Calculated properties

formula & space group & case & theory & remark & result & experiment \\
\hline
Ba2Bi2O2S3 & C2/m & - & DFT (PBEsol) & - & V/N 24.0 Å³/atom & - \\
Cr3Si-type Mo3Sn & - & - & DFT (r2SCAN) & - & frequency of the lowest Γ-point optical mode (negative values denote imaginary frequencies) 105.3 cm⁻¹ & - \\
MgPd3Ag2 & P-3m1 & - & GAM & without LO-TO splitting & maximum zone-center phonon frequency (no LO-TO splitting) 238 cm⁻¹ & - \\
CsLiZnO2 & I-4m2 & - & DFT-LDA & - & formation enthalpy -1.89 eV per atom & - \\
ScInS3 & P21/m & uniaxially strained by -0.75% along [010] & r2SCAN+D3(BJ) & - & frequency of the lowest Γ-point optical mode (negative values denote imaginary frequencies) 28.06 cm⁻¹ & - \\
Ti4Ni4In2BiSb & I-4 & biaxial ε∥ = -1.5%, (001) plane & hybrid DFT (HSE06) & - & strain component in the direction normal to (001) 1.172 % & - \\
TiNi2 & Fd-3m & +1.6% uniaxial strain along [001], other dimensions held & hybrid DFT (HSE06) & without LO-TO splitting & maximum zone-center phonon frequency (no LO-TO splitting) 406 cm⁻¹ & - \\
Sc6Al2CN & Fm-3m & uniaxially strained by +1.2% along [111] & DFT (PBEsol) & - & V/N 17.4 Å³/atom & - \\
Ta3Zr3CN2 & P3m1 & - & DFT (PBEsol) & without LO-TO splitting & maximum zone-center phonon frequency (no LO-TO splitting) 611 cm⁻¹ & - \\
CsRb3Sb2F10 & Amm2 & - & hybrid DFT (HSE06) & - & theoretical electronic band gap 6.08 eV & - \\
WAl2Cu & P4/mmm & - & PET-OMat-S (machine-learned potential) & - & V/N 14.4 Å³/atom & - \\
Cu3Au-type VPt3 & - & uniaxially strained by +1% along [111] & DFT (PBEsol) & - & V/N 14.6 Å³/atom & unstrained VPt3 (Pm-3m): volume = 14.49 Å³/atom (diffraction) \\
Al6BSb7 & R3m & - & DFT (PBEsol) & - & DOS near EF (about ±0.4 eV) 0.061 states/eV per atom; VRH shear modulus G 29.88 GPa; Young's modulus (Voigt–Reuss–Hill average) 76.26 GPa; elastic stiffness c11 97.43 GPa; elastic stiffness c12 36.03 GPa; elastic stiffness c13 31.95 GPa & - \\
MgCdSTe & R3m & - & AFQMC & - & atomisation energy per atom 3.006 eV per atom & - \\
HfZr2Cu & P4/mmm & - & DFT-LDA & - & V/N 18.7 Å³/atom & - \\
La5Ga & Cmmm & - & PET-OMat-S (machine-learned potential) & - & bulk modulus K 31 GPa & - \\
MgZnSn2As4 & Pc & - & DFT (PBEsol) & - & V/N 26.2 Å³/atom & - \\
Sc2Se2Te & Immm & at p = 1 GPa & DFT (PBEsol) & - & theoretical electronic band gap 0.26 eV & - \\
Ga2AsP & P-4m2 & 4/4 superlattice & DFT (r2SCAN) & - & Tr(κL)/3 at 300 K 31.93 W m⁻¹ K⁻¹; phonon thermal conductivity perpendicular to the c-axis at 300 K 35.85 W m⁻¹ K⁻¹; phonon thermal conductivity along the c-axis at 300 K 24.09 W m⁻¹ K⁻¹; mean phonon thermal conductivity κph at 300 K, excluding phonon-isotope scattering 32.86 W m⁻¹ K⁻¹ & GaP0.5As0.5 (alloy, F-43m): thermal conductivity = 0.14 W/(cm K) (polycrystal, 273 K, Te-, Se- or Si-doped, n = 2-4e18 cm-3) \\
rock-salt ZrC & Fm-3m & biaxial ε∥ = -3%, (110) plane & DFT (r2SCAN) & - & DOS near EF (about ±0.2 eV) 0.131 states/eV per atom; energy relative to the unstrained structure 39.86 meV per atom; direction-averaged in-plane stress σip (positive for tension) -17.03 GPa & - \\
HfZrNbTe6 & P3m1 & - & vdW-DF3-opt2 & - & theoretical electronic band gap 0.00 eV & - \\
CuAlTe2 & R3m & - & DFT (PBEsol) & - & bulk modulus K 56 GPa & - \\
stannite-type Cu2HgSiTe4 & - & - & HISS+SOC & - & V/N 27.8 Å³/atom & - \\
ZrTaSi & P4/nmm & - & TM & - & V/N 17.9 Å³/atom & - \\